With r2SCAN+SOC, we obtain for Hf₂TiZrN₄ [#10] a cell volume per atom of 11.3 A^3/atom.
Calculations on TiVNb6 [P4/mmm] with r2SCAN+SOC yield a cell volume per atom of 17.3 A^3/atom.
With DFT-r2SCAN, we obtain for RbPN₂ [#227] a cell volume per atom of 13.1 A^3/atom.
With DFT (LDA), we obtain for HfRuIrAl [#216] a cell volume per atom of 14.7 A^3/atom.
Calculations on NaCaLuH6 [P-6] with DFT-PBEsol yield a cell volume per atom of 10.5 A^3/atom.
Calculations on Sc₃Co₂Zn [#123] with DFT-r2SCAN (remark: doubtful) yield a cell volume per atom of 16.6 A^3/atom.
With DFT-PBEsol, we obtain for AgGaO₂ [#12] a cell volume per atom of 11.9 A^3/atom. Measurements on AgGaO2 (Pna21) find a volume of 13.59 Å³/atom (293 K, diffraction).
Calculations on TiZrTaS₆ [#156] with r2SCAN+D3(BJ) yield a cell volume per atom of 20.3 A^3/atom.